Simulation summary

When chalcopyrite copper gallium diselenide (P = 2 GPa) is calculated with PET-OMAD-S (machine-learned potential), the cell volume per atom is 21 A^3/atom. Measurements on CuGaSe2 (I-42d) at ambient pressure find a volume of 21.76 Å³/atom (293 K, diffraction).
We ran HSE on ZrNbCGa (P-3m1) and found that its cell volume per atom is 16 A^3/atom.
When delafossite CoPdO2 (R-3m, no. 166) is calculated with r²SCAN, the cell volume per atom is 10 A^3/atom.
When Cd2Ge2AsP3 (C2, no. 5) (ε_[100] = +2%, uniaxial) is calculated with PET-OMat-S (machine-learned potential), the cell volume per atom is 24 A^3/atom.
We ran rVV10 on ZrHf2S2Te3Se (Cm, no. 8) and found that its cell volume per atom is 28 A^3/atom.
When YCaSb (P4/nmm, no. 129) is calculated with GGA-PBEsol, the cell volume per atom is 29 A^3/atom.
We ran GGA-PBEsol on Mg2Hg2Se3Te (R3m) (-2% biaxial strain in the (11-20) plane) and found that its cell volume per atom is 28 A^3/atom.
When Pb2SeTe (R-3m) (-3% biaxial strain in the (0001) plane) is calculated with GFN1-xTB (tight binding), the cell volume per atom is 27 A^3/atom.
We ran GFN1-xTB (tight binding) on SnGeSi4 (P3m1, no. 156) (P = 2 GPa) and found that its cell volume per atom is 23 A^3/atom.
When FeV2 (P-3m1, no. 164) (P = 5 GPa) is calculated with r²SCAN, the cell volume per atom is 12 A^3/atom.
We ran PET-OMAD-S (machine-learned potential) on Zn4Cd2SeTe5 (P3m1, no. 156) and found that its cell volume per atom is 29 A^3/atom.
When InSbSeTe2 (C2/m, no. 12) (ε_[010] = +1%, uniaxial) is calculated with r²SCAN+D3(BJ), the cell volume per atom is 31 A^3/atom.
We ran r²SCAN+SOC on InLuC3N6 (R3c, no. 161) and found that its cell volume per atom is 15 A^3/atom.
We ran HSE on MoTiNb4 (P-3m1, no. 164) and found that its cell volume per atom is 17 A^3/atom.
When Ga7PSb6 (I-4m2, no. 119) is calculated with GGA-PBEsol, the cell volume per atom is 27 A^3/atom.
We ran r²SCAN+rVV10 on CoMn2Ge (F-43m, no. 216) (remark: doubtful: the run may have ended in a false, metastable or unconverged electronic or spin state) and found that its cell volume per atom is 13 A^3/atom.
We ran PET-OMat-S (machine-learned potential) on Cu2SiTeS2 (Cc, no. 9) and found that its cell volume per atom is 20 A^3/atom.
When Mg4SeTe3 (I-42m, no. 121) ((001) plane strained biaxially by +1.6%) is calculated with LDA, the cell volume per atom is 31 A^3/atom.
When AlSiCN (P3m1, no. 156) (ε_[11-20] = -2.4%, uniaxial) is calculated with LDA, the cell volume per atom is 10 A^3/atom.
We ran vdW-DF-cx on SnAuSb (P3m1, no. 156) and found that its cell volume per atom is 25 A^3/atom.
We ran PET-OMat-S (machine-learned potential) on In2Al2PAsSb2 (Fmm2, no. 42) (ε_[100] = -1%, uniaxial) and found that its cell volume per atom is 29 A^3/atom.
When Hg2SiGeP4 (I-4) is calculated with OFR2, the cell volume per atom is 22 A^3/atom.
We ran r²SCAN on Ta3Mo (Immm, no. 71) (P = 8 GPa) and found that its cell volume per atom is 17 A^3/atom.
We ran BEEF-vdW on In2AuPd (Fm-3m, no. 225) and found that its cell volume per atom is 20 A^3/atom.